{"formula": "GaBAs2", "sg": "P3m1, trigonal", "xc": "DFT (PBE)", "volume per atom [Å^3/atom]": 18.7}
{"formula": "PdCo3Ge4", "sg": "C2/m, monoclinic", "xc": "DFT (PBE)", "volume per atom [Å^3/atom]": 14.2}
{"formula": "BiSb3Te6", "sg": "Cm", "xc": "PET-OMAD-S+D3(BJ) (machine-learned potential)", "volume per atom [Å^3/atom]": 30.1}
{"formula": "GaAl4Sb5", "sg": "R3m", "xc": "MACE-MPA-0+D3(BJ) (machine-learned potential)", "volume per atom [Å^3/atom]": 28.9}
{"formula": "GaAlAsN", "sg": "Pmm2, orthorhombic", "xc": "DFT (PBE)", "volume per atom [Å^3/atom]": 16.9}
{"formula": "NiCoMn2", "sg": "P4/mmm, tetragonal", "xc": "CHGNet 0.3.0 (machine-learned potential)", "volume per atom [Å^3/atom]": 12.1}
{"formula": "hexagonal Pt2Si", "expt.": "Pt2Si (I4/mmm): volume = 15.49 Å³/atom (diffraction)", "xc": "DFT (PBE)", "volume per atom [Å^3/atom]": 14.9}
{"formula": "SnGe2Te3", "sg": "Cm", "xc": "PET-OMat-S (machine-learned potential)", "volume per atom [Å^3/atom]": 30.4}
{"formula": "Al8PbIn3", "sg": "P-3m1, trigonal", "xc": "DFT (PBE)", "volume per atom [Å^3/atom]": 21.1}
{"formula": "C40 TaSi2", "sg": "P6422", "expt.": "volume = 14.47 Å³/atom (diffraction)", "xc": "SevenNet-0 (machine-learned potential)", "volume per atom [Å^3/atom]": 14.7}
{"formula": "BiRuY", "sg": "F-43m, cubic", "xc": "DFT (PBE)", "volume per atom [Å^3/atom]": 24.6}
{"formula": "B2 FeCo", "expt.": "volume = 11.66 Å³/atom (diffraction)", "xc": "DFT (PBEsol)", "volume per atom [Å^3/atom]": 11.0}
{"formula": "SnZrBa2O6", "sg": "P4/mmm, tetragonal", "xc": "SevenNet-0 (machine-learned potential)", "volume per atom [Å^3/atom]": 15.1}
{"formula": "Nb2Zr3HfC3N3", "sg": "Pm, monoclinic", "xc": "PET-OMat-S (machine-learned potential)", "volume per atom [Å^3/atom]": 12.0}
{"formula": "Cd2Zn3S4Te", "sg": "Imm2, orthorhombic", "xc": "DFT (PBEsol)", "volume per atom [Å^3/atom]": 22.9}
{"formula": "Y4Ti3NiO12", "sg": "P-1", "xc": "SevenNet-0 (machine-learned potential)", "remark": "not the ground state", "volume per atom [Å^3/atom]": 11.7}
{"formula": "Sn2TiSiO8", "sg": "P3m1, trigonal", "xc": "SevenNet-l3i5 (machine-learned potential)", "volume per atom [Å^3/atom]": 24.9}
{"formula": "GaIn5Se6", "sg": "Cm, monoclinic", "xc": "rVV10", "volume per atom [Å^3/atom]": 29.8}
{"formula": "Si3Ge", "sg": "P-4m2, tetragonal", "xc": "PET-OMat-S (machine-learned potential)", "volume per atom [Å^3/atom]": 21.1}
{"formula": "GaScN2", "sg": "C2, monoclinic", "xc": "DFT (PBE)", "volume per atom [Å^3/atom]": 10.7}
{"formula": "W4Se7S", "sg": "R3m, rhombohedral", "xc": "PET-OMAD-S+D3(BJ) (machine-learned potential)", "volume per atom [Å^3/atom]": 18.5}
{"formula": "NbTa2Ti2HfN6", "sg": "Pmm2, orthorhombic", "xc": "PET-OMAD-S (machine-learned potential)", "volume per atom [Å^3/atom]": 10.3}
{"formula": "AlSb", "sg": "F-43m", "expt.": "volume = 28.86 Å³/atom (diffraction)", "xc": "DFT (PBE)", "volume per atom [Å^3/atom]": 30.3}
{"formula": "Hf3CN2", "sg": "P-3m1, trigonal", "xc": "PET-OMAD-S (machine-learned potential)", "volume per atom [Å^3/atom]": 11.7}
{"formula": "Cd4Se3Te", "sg": "Pmm2, orthorhombic", "xc": "DFT (r2SCAN)", "volume per atom [Å^3/atom]": 30.4}
{"formula": "TiZrS4", "sg": "P21212, orthorhombic", "xc": "DFT (PBE)", "volume per atom [Å^3/atom]": 21.1}
{"formula": "CoAgCu2", "sg": "P4/mmm", "xc": "DFT (PBE)", "volume per atom [Å^3/atom]": 13.3}
{"formula": "TiCa2GeN4", "sg": "I-4, tetragonal", "xc": "DFT (PBEsol)", "volume per atom [Å^3/atom]": 13.7}
{"formula": "Pt3PdSc4Sb4", "sg": "P-43m, cubic", "xc": "DFT (r2SCAN)", "volume per atom [Å^3/atom]": 21.3}
{"formula": "Al3Cu2Ni2", "sg": "C2/m, monoclinic", "xc": "EAM (force field)", "volume per atom [Å^3/atom]": 14.0}
{"formula": "Cu2Sb-type AlMnGe", "sg": "P4/nmm, tetragonal", "expt.": "volume = 15.15 Å³/atom (diffraction)", "xc": "DFT (PBEsol)", "volume per atom [Å^3/atom]": 14.4}
{"formula": "Ge2SiN4", "sg": "P21/m, monoclinic", "xc": "DFT (PBE)", "volume per atom [Å^3/atom]": 12.0}